According to r²SCAN, L12 TiIr₃ has a formation energy per atom of -0.78 eV/atom.
According to r²SCAN, CrFeIrPt (space group Pmm2) (m/n superlattice, m = 2, n = 2) (remark: not the ground state) has a DOS within ~0.4 eV of E_F of 0.866 states/eV per atom, a degree of spin polarisation around E_F of 18.71 % and a largest local spin magnetic moment μ_spin of 3.384 Bohr magnetons.
According to r²SCAN, Sc₂AgCu (space group Cmcm) has a V/N of 18.6 A^3/atom.
At the rev-vdW-DF2 level, TaTe₂ (space group P6̄m2) shows a DOS within ~0.4 eV of E_F of 0.728 states/eV per atom.
At the r2SCAN+rVV10+SOC level, a sheet of MnSeTe (two layers, parallel, Se over Se) (remark: doubtful) shows a workfunction of 4.80 eV.
At the r2SCAN+D3(BJ) level, ZrSnPt₂S₂Se₆ (space group Pm) (m/n superlattice, m = 1, n = 1) shows an effective mass of electrons of 0.53 m_e.
At the r²SCAN level, ordered Hf₀.₅Zr₀.₅WSi (space group Fmm2) shows a theoretical energy gap of 0.00 eV.
At the MACE-MPA-0 (machine-learned potential) level, orthorhombic IrSi shows a V/N of 14.4 A^3/atom. When it is measured, the volume is 13.99 Å³/atom (diffraction).
At the GGA-PBEsol level, W₄RuRhAg₂ (space group P4/mmm) (m/n superlattice, m = 1, n = 1) shows a V/N of 15.1 A^3/atom.
According to r²SCAN, Ru2NiPt8Au (space group Pmm2) (2 + 2 superlattice) has a net magnetization of 0.56 μB/atom.
According to LDA, a 2D sheet of NbSeTe (parallel-stacked bilayer with Se in the hollow position) has a theoretical energy gap of 0.00 eV.
According to LDA, ordered MnRhCoAl₀.₅Ga₀.₅ (space group P4̄m2) (m/n superlattice, m = 1, n = 1) has a K_u of 0.019 MJ/m³, an orbital magnetic moment μ_L of the most magnetic species of 0.033 Bohr magnetons, a Hill-averaged Poisson ratio of 0.312, a polycrystalline longitudinal sound velocity of 6.309 km s⁻¹, a shear sound speed (polycrystalline) of 3.300 km s⁻¹ and a Θ_D (elastic) of 481.0 K.
At the HSE level, Pt₂CoNi₂Al₃ (space group R3m) shows a theoretical energy gap of 0.00 eV.
According to PET-OMat-S (machine-learned potential), ordered Cs₀.₅Rb₀.₅ZnSb₀.₅P₀.₅ (space group P3m1) (m/n superlattice, m = 1, n = 1) has a polycrystalline shear modulus in the Voigt-Reuss-Hill approximation of 18.61 GPa, a polycrystalline Young's modulus (Hill) of 45.37 GPa, a highest Gamma-point phonon wavenumber of the calculated cell of 233.9 1/cm, a Hill-averaged Poisson ratio of 0.219, a polycrystalline longitudinal sound velocity of 3.472 km s⁻¹ and a shear sound speed (polycrystalline) of 2.082 km s⁻¹.
According to LDA, VTe₂ (space group P3̄m1) has a DOS within ~0.4 eV of E_F of 1.009 states/eV per atom, a degree of spin polarisation around E_F of 36.11 % and a largest local spin magnetic moment μ_spin of 0.971 Bohr magnetons.
At the r²SCAN level, NiC (space group Cmcm) shows a mass per unit volume of 7.204 g/cm3, an average nearest-neighbor distance of 1.684 Å, a unit-cell parameter a of 3.746 Å, a b lattice parameter of 6.939 Å, a c lattice constant of 2.508 Å and an average bond length from C to its 2 closest atoms of 1.467 Å.